First-principles data

Compound, Space group, Case, Functional, Remark, Calculated band gap [eV], measured
trigonal Hg2SeSn2Te3, P3m1, -, DFT-LDA, -, 0.0, -
trigonal FeMn, P-3m1, -, HSE06 hybrid DFT, -, 0.0, -
ZrTaSn2Te8, P2/m, -, HSE06+D3(BJ), -, 0.0, -
In2BiO5, C2/c, -, DFT (PBEsol), -, 0.0, -
tetragonal Hg2O7Zn5, I-4m2, -, HSE06 hybrid DFT, -, 0.6, -
orthorhombic FeMg3O4, Cmmm, -, N12-SX, not the ground state, 3.5, -
Cd3GeS3Te, Amm2, -3% biaxial strain in the (001) plane, DFT (PBEsol), -, 0.8, -
hexagonal S9Sb2Si3, P6_3/m, +1% biaxial strain in the (0001) plane, rev-vdW-DF2, -, 1.9, -
orthorhombic La4NiO8, Cmmm, "+1% uniaxial strain along [001], other dimensions held", HSEsol, -, 2.0, -
monoclinic C12H16CdN2O8, C2/m, at 4.5 GPa, DSH, -, 6.0, -
trigonal MgO3Zn2, P3m1, -, DFT (PBEsol), -, 1.2, "MgO3Zn2 (alloy, P63mc): band gap 3.99 eV (film, optical transmission)"
triclinic Au2Ta3V, P1, -, HSE06 hybrid DFT, -, 0.0, -